Simulation summary

According to DFT-r2SCAN, ZrMnFe (P3m1) has a density of 7.17 g/cm³, an energy above competing phases of 61 meV/atom, a cohesive energy of 4.65 eV/atom and a states at Fermi level of 0.73 per eV per atom.
According to DFT-r2SCAN, Ba4ZrIr2O12 (R-3m) (remark: the magnetic order is undecided) has a magnetic moment of 0.00 μB/atom.
In experiments on Sr3Al2O6 (Pa-3), the formation enthalpy is -844.79 kcal/mol (298 K). According to DFT-r2SCAN, tetragonal tristrontium aluminate (Sr3Al2O6) (I4/mmm) has a formation energy of -3.17 eV/atom.
At the r2SCAN+U level, hexagonal SrMnGeO5 (P6_3/mmc) shows a volume of 11.9 Å³/atom.
At the r2SCAN+rVV10 level, NaAlO2 (Pna21) shows a bulk modulus of 90 GPa.
According to optB86b-vdW, trigonal dititanium carbide (Ti2C) (P-3m1) has a volume of 13.1 Å³/atom.
At the DFT-PBEsol level, orthorhombic Y4Mg4Co7Ir (Cmm2) shows a theoretical band gap of 0.00 eV.
According to DFT-r2SCAN, Nb2Rh2B3 (Pmm2) has a magnetic moment of 0.00 μB/atom.
At the r2SCAN+U+rVV10 level, orthorhombic Bi2Fe2O5 (Pna2_1) shows a theoretical band gap of 0.78 eV.
At the r2SCAN+rVV10 level, orthorhombic Cu2NiWS5 (Ibam) shows a density of 4.67 g/cm³, an energy above competing phases of 125 meV/atom and a cohesive energy of 4.54 eV/atom.
As measured, LiSiBO4 (I-4) has a volume of 9.29 Å³/atom (diffraction). According to DFT-r2SCAN, rhombohedral LiSiBO4 (R3) has a volume of 9.2 Å³/atom.
According to DFT-r2SCAN, orthorhombic Zn3Ge3N4 (I2_12_12_1) has a density of 6.09 g/cm³, an energy above competing phases of 71 meV/atom and a cohesive energy of 3.72 eV/atom.